Simulation summary

NbNi<sub>2</sub> (Immm, orthorhombic) by r2SCAN meta-GGA → ρ 9.089 g/cm³, average nearest-neighbor distance 2.568 Å, cell length a 2.756 Å, lattice constant b 3.538 Å, length of lattice vector c 7.881 Å, mean Ni–neighbor distance (12 nearest neighbors) 2.627 Å
Ba2Sr2Hg3Ga (Pm), 2 + 2 superlattice by r2SCAN meta-GGA → mean atomic volume 34.7 Å³/atom
scheelite-type calcium tungsten oxide by SCAN (remark: doubtful: it includes the strain energy of another functional's geometry) → formation energy per atom -2.87 eV per atom [measured: formation enthalpy = -1645.2 kJ/mol, or -2.8419 eV/atom (scheelite, 298.15 K)]
YRu<sub>3</sub>Ni<sub>2</sub> (P6/mmm, hexagonal) by GGA-PBEsol → density of states within about 0.4 eV of the Fermi energy 1.132 states/eV per atom
V3Mo3RhGa (R3), 1 + 1 superlattice by r2SCAN meta-GGA → ρ 8.888 g/cm³, cell length a 6.891 Å, length of lattice vector c 8.359 Å, mean V–neighbor distance (14 nearest neighbors) 2.821 Å, mean Mo–neighbor distance (14 nearest neighbors) 2.825 Å
BaCoRhAsP (C222, orthorhombic), 1 + 1 superlattice by PBEsol+DMFT → maximum PM-phase persistent d-shell moment 0.322 μB, maximum short-time (τ = 0) d-shell moment 1.447 μB, quasiparticle mass enhancement factor m*/m<sub>b</sub> 1.297
ZrTiGe<sub>2</sub>O<sub>8</sub> (I-4m2, tetragonal), 1 + 1 superlattice by rigid-ion Morse (force field) → mean atomic volume 11.5 Å³/atom
Rh2BiSbS2 (P21), 4 + 4 superlattice by vdW-DF2 (remark: doubtful) → directionally averaged hole effective mass (harmonic mean) 0.424 m_e
MgSiAsP (P-4, tetragonal), 2 + 2 superlattice by GGA-PBEsol → directionally averaged hole effective mass (harmonic mean) 0.284 m_e, Hill shear modulus 28.61 GPa, E<sub>VRH</sub> 75.20 GPa, VRH Poisson's ratio 0.314, polycrystalline longitudinal elastic wave velocity v<sub>l</sub> 5.942 km/s, aggregate shear-wave velocity V<sub>S</sub> 3.092 km/s
InAu2Sb (Amm2) by BEEF-vdW → mean atomic volume 23.5 Å³/atom
NbIrSi (F-43m, cubic) by DFT-LDA → mean atomic volume 16.7 Å³/atom [measured: NbIrSi (Pnma): volume = 14.76 Å³/atom (diffraction)]
CrWNi<sub>6</sub> (P4/mmm, tetragonal), 1 + 1 superlattice by GGA-PBEsol → mean atomic volume 11.1 Å³/atom
Fe<sub>4</sub>Ti<sub>2</sub>SiGe (P4/nmm, tetragonal), 2 + 2 superlattice by HSE06 hybrid DFT → formation energy per atom -0.20 eV per atom
KInSb (C2/m) by r2SCAN meta-GGA → formation energy per atom -0.51 eV per atom
Ru<sub>2</sub>Si (Pnma, orthorhombic) by GGA-PBEsol → mean atomic volume 12.9 Å³/atom
CoIr<sub>2</sub>PdSi<sub>4</sub> (Pm, monoclinic) by v2-sregTM → density of states within about 0.4 eV of the Fermi energy 0.275 states/eV per atom
L12 Ni3Mn (Pm-3m) by optPBE-vdW (remark: doubtful: it includes the strain energy of another functional's geometry) → formation energy per atom -0.09 eV per atom
cadmium diarsenide (I4<sub>1</sub>22, tetragonal) by PET-MAD-S 1.6+D3(BJ) (machine-learned potential) → mean atomic volume 24.9 Å³/atom
TiAg (Pmma, orthorhombic) by GGA-PBEsol → density of states within about 0.4 eV of the Fermi energy 1.171 states/eV per atom, spin polarization near the Fermi level -0.72 %, largest single-site spin moment (m<sub>max</sub>) 0.311 μB
orthorhombic TiNiSi by r2SCAN meta-GGA → mean atomic volume 13.0 Å³/atom [measured: volume = 13.19 Å³/atom (diffraction)]
TiCu<sub>5</sub> (Cmmm, orthorhombic) by r2SCAN meta-GGA → formation energy per atom 0.01 eV per atom
Eu2Li2Te2HF (P-4m2), 1 + 1 superlattice by PBEsol0 → net magnetic moment μ 1.75 μB/atom
Y<sub>3</sub>PSbAs (Pmmn, orthorhombic), 2 + 2 superlattice by DFT-LDA (remark: doubtful: the k-mesh, or the interpolation on it, may be too coarse) → density of states within about 0.4 eV of the Fermi energy 0.141 states/eV per atom
Zr<sub>2</sub>Fe<sub>3</sub>W (R-3m, rhombohedral) by HSE06 hybrid DFT → density of states within about 0.4 eV of the Fermi energy 0.414 states/eV per atom, spin polarization near the Fermi level 38.80 %, largest single-site spin moment (m<sub>max</sub>) 3.027 μB
Pt<sub>10</sub>SnPb (Pmmm, orthorhombic), 1 + 1 superlattice by HSE06 hybrid DFT (remark: doubtful: it includes the strain energy of another functional's geometry) → formation energy per atom -0.23 eV per atom
TiVB<sub>2</sub> (Pmc2<sub>1</sub>, orthorhombic), 2 + 2 superlattice by PET-MAD-S 1.6 (machine-learned potential) → Hill shear modulus 178.6 GPa, E<sub>VRH</sub> 410.8 GPa, highest zone-center phonon frequency of the computed cell 741.2 1/cm, VRH Poisson's ratio 0.150, polycrystalline longitudinal elastic wave velocity v<sub>l</sub> 9.225 km/s, aggregate shear-wave velocity V<sub>S</sub> 5.919 km/s
RhAuIn4 (P4/mmm) by PET-MAD-S 1.6 (machine-learned potential) → formation energy per atom -0.38 eV per atom
Zr<sub>2</sub>Mn<sub>2</sub>Co<sub>2</sub>SnPb (P-4m2, tetragonal), 1 + 1 superlattice by r2SCAN+rVV10 (remark: not the ground state) → density of states within about 0.4 eV of the Fermi energy 0.764 states/eV per atom, spin polarization near the Fermi level -68.54 %, largest single-site spin moment (m<sub>max</sub>) 3.583 μB
Ce<sub>2</sub>CuAgO<sub>2</sub>S<sub>2</sub> (P-4m2, tetragonal), 1 + 1 superlattice by MACE-MPA-0 (machine-learned potential) → formation energy per atom -1.98 eV per atom
Sc<sub>2</sub>AlGaN<sub>4</sub> (Pm, monoclinic), 2 + 2 superlattice by r2SCAN meta-GGA (remark: doubtful) → directionally averaged hole effective mass (harmonic mean) 1.648 m_e
LiLa2AuO2Te2 (P-4m2) by vdW-DF2 → mean atomic volume 24.0 Å³/atom
SrCaNi<sub>2</sub>Sn<sub>2</sub>Ge<sub>4</sub> (Amm2, orthorhombic), 1 + 1 superlattice by GGA-PBEsol → density of states within about 0.4 eV of the Fermi energy 0.359 states/eV per atom